{"compound": "Al4Nb2Y", "space_group": "I4/mmm", "method": "TPSS", "remark": "doubtful: the average over energy may be far from the value at the Fermi level itself, and can even change the other way", "electronic density of states near the Fermi level (within about 0.4 eV) [states/eV per atom]": 0.595}
{"compound": "Al3As2In5Sb6", "space_group": "Pm", "system": "selenium on the antimony site (site 1 of 6), 1 in 12", "method": "HSE06", "computed width of the largest electronic gap close to EF [eV]": 0.285, "computed E_LUMO − E_HOMO [eV]": 0.000}
{"compound": "Ca3Ga5", "space_group": "P21/m", "system": "neutral vacancy on the calcium sublattice (next to 4 Ca and 11 Ga), 32-atom cell", "method": "PBEsol", "electronic density of states near the Fermi level (within about 0.4 eV) [states/eV per atom]": 0.368}
{"compound": "C3GeSi3Sn", "space_group": "Amm2", "system": "arsenic on the carbon site (4-fold site), 1 in 12", "method": "PBEsol", "electronic density of states near the Fermi level (within about 0.4 eV) [states/eV per atom]": 0.148}
{"compound": "In5TaTi6(010)", "space_group": "Cmmm", "system": "19.7 Å film", "method": "r²SCAN", "electronic density of states near the Fermi level (within about 0.2 eV) [states/eV per atom]": 1.002}
{"compound": "Si3Y2", "space_group": "C2/m", "method": "mBEEF", "electronic density of states near the Fermi level (within about 0.4 eV) [states/eV per atom]": 0.272}
{"compound": "CdZnSSe", "space_group": "Pm", "system": "Bi substituting for S (site 1 of 4), 25% Bi", "method": "r²SCAN", "computed E_LUMO − E_HOMO [eV]": 0.000}
{"compound": "GdO2Rb(11-20)", "space_group": "R-3m", "system": "7.0 Å film", "method": "HSE06", "ionization potential (IP) [eV]": 4.0}
{"compound": "Br3RhTe6", "space_group": "R-3c", "system": "selenium on the bromine site, 1 in 12", "method": "PBEsol", "remark": "doubtful: the moment doesn't fit the electron count, so bands are partly filled on this k-mesh", "net magnetic moment of the simulation cell (spin only) [Bohr magnetons]": 0.666, "largest local magnetic moment (spin contribution) [Bohr magnetons]": 0.164}
{"compound": "GdInPd2(110)", "space_group": "Fm-3m", "system": "4.8 Å film", "method": "HSE06", "near-EF spin polarization [%]": 13.46, "largest local magnetic moment (spin contribution) [Bohr magnetons]": 7.090}
{"compound": "Pd3Se8", "space_group": "R-3", "system": "iron on the palladium site, 1 in 9", "method": "HSE06", "electronic density of states near the Fermi level (within about 0.4 eV) [states/eV per atom]": 0.392}
{"compound": "MoTa3", "space_group": "Fm-3m", "system": "neutral vacancy on the molybdenum sublattice, 32-atom cell", "method": "r²SCAN", "average nearest-neighbor outward relaxation at the defect site [angstrom]": -0.077, "maximum host-atom displacement [angstrom]": 0.077}
{"compound": "AgBaSi(11-20)", "space_group": "P63/mmc", "system": "4.4 Å film", "method": "PBEsol", "electronic density of states near the Fermi level (within about 0.2 eV) [states/eV per atom]": 1.186}
{"compound": "CdMg2O4Zn(100)", "space_group": "I-42m", "system": "7.1 Å film", "method": "r²SCAN", "ionization potential (IP) [eV]": 6.2}
{"compound": "InRh3", "space_group": "I4/mmm", "method": "HISS", "computed band gap Eg [eV]": 0.0}
{"compound": "AlPtU", "space_group": "P-62m", "measured": "a = 7.012, c = 4.127 Å", "method": "PBEsol", "unit-cell edge length a [angstrom]": 6.870, "lattice constant c [angstrom]": 4.143, "crystal density [g/cm3]": 13.53, "mean nearest-neighbour (NN) spacing [angstrom]": 2.738, "shortest interatomic distance d_min [angstrom]": 2.637}
{"compound": "alpha-Ge3N4", "system": "niobium on the germanium site (site 2 of 2), 1 in 12", "method": "TASK", "computed width of the largest electronic gap close to EF [eV]": 2.526, "computed E_LUMO − E_HOMO [eV]": 0.453}
{"compound": "Hf4AuSnN2", "space_group": "P-6m2", "system": "(11-20) surface, 6.5 Å film", "method": "r2SCAN+SOC", "work function [eV]": 3.7}
{"compound": "In6LaY", "space_group": "P-6m2", "system": "neutral yttrium-on-indium antisite defect (site 2 of 2), 24-atom cell", "method": "OFR2", "electronic density of states near the Fermi level (within about 0.4 eV) [states/eV per atom]": 0.467}
{"compound": "Cu2MgPdSc4(11-20)", "space_group": "R-3m", "system": "7.0 Å film", "method": "r2SCAN+D3(BJ)", "computed band gap Eg [eV]": 0.0}
{"compound": "Al2AsGa4P5", "space_group": "P1", "method": "HSE06", "computed band gap Eg [eV]": 2.2}
{"compound": "Pb3CdSeTe3", "space_group": "Pmmm", "system": "neutral Pb vacancy (site 2 of 2), 32-atom cell", "method": "r2SCAN+rVV10", "remark": "doubtful: the moment doesn't fit the electron count, so bands are partly filled on this k-mesh", "net magnetic moment of the simulation cell (spin only) [Bohr magnetons]": 0.904, "largest local magnetic moment (spin contribution) [Bohr magnetons]": 0.096}
{"compound": "B2GaP2Sb(11-20)", "space_group": "P3m1", "system": "9.0 Å film", "method": "HSE06", "ionization potential (IP) [eV]": 5.2}
{"compound": "SiTe3Y", "space_group": "P-31m", "method": "HSE06+D3", "computed band gap Eg [eV]": 1.5}
{"compound": "skippenite (Bi2Se2Te)", "space_group": "R-3m", "system": "P substituting for Te, 1 in 7", "measured": "undoped Bi2Se2Te (alloy, R-3m): band gap = 0.25 eV (ARPES at 10-80 K)", "method": "HSE06+D3(BJ)", "remark": "doubtful: the k-mesh, or the interpolation on it, may be too coarse", "computed width of the largest electronic gap close to EF [eV]": 0.975}
{"compound": "TiRu3Al2", "system": "(010) film, about 13 Å thick ({110} on the underlying cubic axes), with Ge for the outermost Al", "method": "LDA", "work function [eV]": 5.0}
{"compound": "NaBiZr2O6", "space_group": "C2/m", "system": "neutral O vacancy (3-fold site), 30-atom cell", "method": "vdW-DF-C09", "computed E_LUMO − E_HOMO [eV]": 1.537}
{"compound": "chalcopyrite CuInS2", "space_group": "I-42d", "measured": "a = 5.528, c = 11.08 Å (chalcopyrite, 298 K)", "method": "HSE06", "unit-cell edge length a [angstrom]": 5.551, "lattice constant c [angstrom]": 11.19}
{"compound": "As2CuPtSr", "space_group": "P4/nmm", "method": "HSE06", "remark": "doubtful: it includes the strain energy of another functional's geometry", "E_form [eV atom⁻¹]": -0.8}
{"compound": "Ba3O8Pb5", "space_group": "I4mm", "method": "B3PW91", "computed band gap Eg [eV]": 2.8}
{"compound": "SeTi(11-20)", "space_group": "P-6m2", "system": "8.4 Å film", "method": "r²SCAN", "mean nearest-neighbour (NN) spacing [angstrom]": 2.547, "extent of the slab's atomic coordinates along the surface normal [angstrom]": 7.438, "shortest interatomic distance d_min [angstrom]": 2.515}
{"compound": "Au2Ag12In5", "system": "(100) film, about 13 Å thick (on the ordered crystal's own axes)", "method": "vdW-DF2", "work function [eV]": 4.5}